Calculated properties

orthorhombic NiRu₃Si₈ [#65] | DFT (LDA) | crystal density: 5.725 g/cm3 | ⟨dNN⟩: 2.354 Å | cell parameter a: 7.876 Å | cell parameter along the b axis: 11.24 Å | c-axis lattice parameter: 3.843 Å | average distance from the Ru site to its 8 nearest neighbors: 2.425 Å
trigonal AlGaN₂ [#156], -1% [1-100] uniaxial strain | DFT-PBE | volume: 11.1 Å^3/atom
alpha-Ge₃N₄, ε_biax = +0.5% in the (0001) plane | WC | calculated direct band gap: 2.440 eV
ScZr2Al [Fm-3m] | PET-OMat-S (machine-learned potential) | volume: 21.1 Å^3/atom
rhombohedral CdMgS₆Zn₄ [#160] | DFT-PBEsol | heat of formation: -0.83 eV atom⁻¹
rhombohedral FeRu [#166] | DFT-r2SCAN (remark: not the ground state; doubtful: it includes the strain energy of another functional's geometry) | heat of formation: 0.21 eV atom⁻¹
rhombohedral Al₂GaIn₂P₅ [#160] | DFT-PBEsol | bulk modulus K: 77 GPa
YSc2AlN4 [I-4m2], +1.5% uniaxial strain along [100], other dimensions held | DFT-PBE | energy difference ΔE with respect to the unstrained lattice: 2.459 meV per atom | σ (uniaxial, tension positive): 4.539 GPa
triclinic O₄Rb₄Sn [#2], +1% [100] uniaxial strain | MACE-MPA-0 (machine-learned potential) | energy difference ΔE with respect to the unstrained lattice: 0.153 meV per atom | σ (uniaxial, tension positive): 0.176 GPa
HgCd7S6Te2 [P3m1], -1% biaxial strain in the (0001) plane | Stillinger-Weber (force field) | energy difference ΔE with respect to the unstrained lattice: 1.986 meV per atom | half-trace of the in-plane stress tensor (compression negative): -1.209 GPa
Hg2Mn2N [Cmmm] | DFT (LDA) | electronic density of states near the Fermi level (within about 0.4 eV): 0.690 states/eV per atom | largest atomic spin magnetic moment: 3.202 μB
orthorhombic Fe₂Ni₄PdPt [#38], -0.5% [001] uniaxial strain | PET-OMat-S (machine-learned potential) | volume: 12.4 Å^3/atom
Rb2SBr3I3 [R3m], +1.5% shear strain between [0001] and [1-100] | DFT-PBEsol | hole effective mass (harmonic mean over directions): 0.812 m₀ | energy difference ΔE with respect to the unstrained lattice: 0.146 meV per atom | shear stress τ: 0.092 GPa
rhombohedral Ba₃O₈W₂ [#166] | DFT-PBE | volume: 17.9 Å^3/atom
rhombohedral NZr₃ [#167], ε_biax = -0.75% in the (0001) plane | DFT-PBEsol | volume: 17.5 Å^3/atom
rutile O₂Ti [#136] | rev-vdW-DF2 | volume: 10.5 Å^3/atom [measured: volume = 10.41 Å³/atom (diffraction)]
rhombohedral AlB₄N₅ [#160], ε_biax = +2% in the (10-10) plane | r²SCAN+D4 | calculated band gap: 3.00 eV
rhombohedral Al₃As₅Sb₂ [#160] | rSCAN (remark: doubtful: it includes the strain energy of another functional's geometry) | heat of formation: -0.23 eV atom⁻¹
cubic Al₄AsP₃ [#215] | DFT-PBEsol | bulk modulus K: 83 GPa
HfZrO4 [P-4m2], at 6 GPa | PET-OMat-S (machine-learned potential) (remark: without LO-TO splitting) | maximum zone-center phonon frequency (no LO-TO splitting): 658 cm⁻¹
trigonal CHfNNb [#156] | rev-vdW-DF2 | electronic density of states near the Fermi level (within about 0.2 eV): 0.165 states/eV per atom | avg. Fermi velocity vF: 4.874 10⁵ m/s
orthorhombic CdHgSSe [#25], ε_biax = +1.2% in the (001) plane | DFT-r2SCAN | calculated direct band gap: 0.314 eV
GeS [R3m], +1% uniaxial strain along [0001] | DFT-PBE | energy difference ΔE with respect to the unstrained lattice: 0.160 meV per atom | σ (uniaxial, tension positive): 0.234 GPa
monoclinic Ag₅AuSn₂ [#6] | DFT-PBE (remark: doubtful: it includes the strain energy of another functional's geometry) | heat of formation: -0.02 eV atom⁻¹
tetragonal O₂Si [#141] | optB88-vdW | volume: 8.8 Å^3/atom [measured: O2Si (P3121): volume = 12.58 Å³/atom (diffraction)]
vacancy-ordered double perovskite Cs₂I₆Sn | DFT (LDA) | heat of formation: -1.29 eV atom⁻¹
S [P3121], +1.6% biaxial strain in the (11-20) plane | PBE+D3(BJ) (remark: without LO-TO splitting) | maximum zone-center phonon frequency (no LO-TO splitting): 461 cm⁻¹ [measured: unstrained S (Fddd): highest zone-centre phonon = 476.8 cm⁻¹ (vibrational spectroscopy below 20 K)]
orthorhombic O₅Ta₂ [#65], ε_biax = -0.5% in the (100) plane | DFT-PBE | calculated band gap: 2.25 eV [measured: unstrained O5Ta2 (phase not stated): band gap = 3.9 eV]
GaAl4As5 [Imm2], -0.5% uniaxial strain along [001] | DFT (LDA) (remark: without LO-TO splitting) | maximum zone-center phonon frequency (no LO-TO splitting): 367 cm⁻¹
orthorhombic Ga₅Pb₃ [#21], lattice fixed to that of Pb₃Sn₅ | MS2 (remark: doubtful: a control may not isolate what it is meant to, or may not be quite as described) | electronic density of states near the Fermi level (within about 0.2 eV): 0.537 states/eV per atom
CrTe₂, 2D sheet, uniaxial ε = +0.8% along the shortest lattice translation | DFT-r2SCAN | electron work function: 5.45 eV
ilmenite-type GeMnO₃, P = 5 GPa | SevenNet-l3i5 (machine-learned potential) | volume: 10.6 Å^3/atom [measured: GeMnO3 (Pbca) at ambient pressure: volume = 12.07 Å³/atom (diffraction)]